Computed values

formula & symmetry & case & method & remark & result & experiment \\
\hline
2H-SiC & P63mc & +1.5% biaxial strain in the (0001) plane, other dimensions held & r2SCAN meta-GGA & - & harmonic mean of the directional hole effective masses 0.576 m0; energy difference ΔE with respect to the unstrained lattice 8.971 meV per atom; mean biaxial stress (tension positive) 8.971 GPa & SiC (6H, P63mc): hole mass = 1 m_e (p-type, Hall measurements) \\
potassium niobium oxide & Pm$\bar{3}$m, cubic & - & CHGNet 0.3.0 (machine-learned potential) & - & V/N 13.4 Å³/atom & KNbO3 (P4mm): volume = 12.98 Å³/atom (diffraction) \\
tin(II) chloride & - & isolated sheet & r2SCAN meta-GGA & - & electron affinity 4.23 eV & - \\
ScInAlN$_3$ & C2/m, monoclinic & (100)-plane biaxial strain: -1.2% & SevenNet-l3i5 (machine-learned potential) & - & V/N 11.1 Å³/atom & - \\
KSn$_2$Cl$_5$ & I4/mcm, tetragonal & pressure: 4 GPa & DFT (PBE) & - & harmonic mean of the directional hole effective masses 1.074 m0 & - \\
RuNi$_2$Si & Fm$\bar{3}$m, cubic & - & MACE-MPA-0 (machine-learned potential) & - & formation energy per atom -0.02 eV atom⁻¹ & - \\
PbS₄Si & No. 115 & - & SevenNet-l3i5+D3(BJ) (machine-learned potential) & without LO-TO splitting & maximum zone-center phonon frequency (no LO-TO splitting) 533 cm-1 & - \\
Ni$_6$In$_2$BiSb & Pmm2, orthorhombic & (100)-plane biaxial strain: +0.5% & PET-OMat-S (machine-learned potential) & - & V/N 16.3 Å³/atom & - \\
GeSi$_4$C & P3m1, trigonal & - & GFN1-xTB (tight binding) & - & mean density of states in a window of roughly ±0.2 eV centred on E$_F$ 0.055 states/eV per atom; G$_H$ 17.61 GPa; aggregate Young's modulus Y (VRH) 49.45 GPa; elastic tensor component C$_{11}$ 99.84 GPa; elastic tensor component C$_{12}$ 90.88 GPa; elastic tensor component C$_{13}$ 49.81 GPa & - \\
Li$_2$SbNbO$_6$ & Amm2, orthorhombic & - & SevenNet-0 (machine-learned potential) & without LO-TO splitting & maximum zone-center phonon frequency (no LO-TO splitting) 858 cm-1 & - \\
MgZn2O3 & I-4m2 & +0.5% biaxial strain in the (100) plane & DFT (PBEsol) & - & ε$_s$ 8.4 & - \\
SnSiO$_4$ & C2/m, monoclinic & (100)-plane biaxial strain: +1% & MACE-MPA-0 (machine-learned potential) & - & V/N 20.9 Å³/atom & - \\
Li$_3$In & I4/mmm, tetragonal & - & rSCAN & doubtful: it includes the strain energy of another functional's geometry & formation energy per atom -0.28 eV atom⁻¹ & - \\
Chevrel-phase NaMo$_6$Se$_8$ & - & under biaxial strain of +2.4% in the (0001) plane, other dimensions fixed & DFT (PBEsol) & - & average nearest-neighbour interatomic distance 2.546 angstrom; shortest center-to-vertex distance in the Mo coordination polyhedron 2.512 angstrom; maximum distance from Mo to its first-shell neighbors 2.723 angstrom & - \\
CsCl-type AuLi & Pm$\bar{3}$m, cubic & - & PET-OMat-S (machine-learned potential) & - & V/N 15.2 Å³/atom & - \\
Bi$_3$Sb$_3$SeS$_2$Te$_6$ & - & isolated sheet, +1.6% in-plane biaxial strain & DFT-LDA & doubtful & ionization potential (IP) 5.28 eV & - \\